{"compound": "ScHfAg2", "space_group": "P4/mmm", "method": "rev-vdW-DF2", "calculated band gap [eV]": 0.0}
{"compound": "ordered Hf0.5Ti0.5C", "space_group": "Pmmn", "system": "Ti-site Mo, site fraction 1/8", "method": "DFT-PBE", "density of states within about 0.4 eV of the Fermi energy [states/eV per atom]": 0.226}
{"compound": "WN (tungsten mononitride)", "space_group": "P63mc", "method": "PET-MAD-S 1.6 (machine-learned potential)", "cell volume per atom [Å³/atom]": 12, "expt.": "WN (P-6m2): volume = 10.23 Å³/atom (diffraction)"}
{"compound": "NiPdGeSi", "system": "thin film exposing the (010) face, film thickness ~12 Å, plane indexed on the ordered lattice, Pt replacing the outermost Ge atoms", "method": "DFT-PBEsol", "density of states within about 0.2 eV of the Fermi energy [states/eV per atom]": 0.533}
{"compound": "CaSr3HF7", "space_group": "Amm2", "system": "neutral missing F atom (site 2 of 5), pure-element reservoirs, 24-atom supercell", "method": "SevenNet-l3i5 (machine-learned potential)", "energy of formation [eV]": 6.3}
{"compound": "HfGe3Se6S2", "system": "nanosheet", "method": "DFT (LDA)", "remark": "doubtful: it includes the strain energy of another functional's geometry", "ΔE_mix vs. isostructural 2D Ge2Se3S and 2D Hf2Se3S [meV per atom]": 83.70}
{"compound": "MgCu2ZrC2", "space_group": "P4/mmm", "system": "neutral C vacancy, 24-atom cell", "method": "DFT-PBEsol", "density of states within about 0.4 eV of the Fermi energy [states/eV per atom]": 0.503}
{"compound": "Sn2Ge2Se3Te", "space_group": "Pm", "system": "nanosheet, 1 monolayer", "method": "PBE0@PBE", "remark": "doubtful", "valence band maximum below the vacuum level [eV]": 4.6}
{"compound": "Ag3Zn", "space_group": "P63/mmc", "system": "(0001) surface plane, 6.9-Å-thick slab", "method": "DFT (LDA)", "remark": "doubtful: it includes the strain energy of another functional's geometry", "surface formation energy [J/m2]": 1.1}
{"compound": "Sc2Ge2Te5", "space_group": "P-3m1", "system": "Te-site Br (next to 6 Ge), site fraction 1/20", "method": "rev-vdW-DF2", "remark": "doubtful", "substitutional energy [eV]": 0.3}
{"compound": "AlInO3", "space_group": "C2/m", "system": "(001) surface plane, 11.7-Å-thick slab", "method": "PBE+D3(BJ)", "conduction band minimum below the vacuum level [eV]": 5.6}
{"compound": "ordered Ga0.8Al0.2P", "space_group": "R3m", "method": "DFT (LDA)", "lowest zone-centre optic mode frequency (negative when imaginary) [cm-1]": 57.46}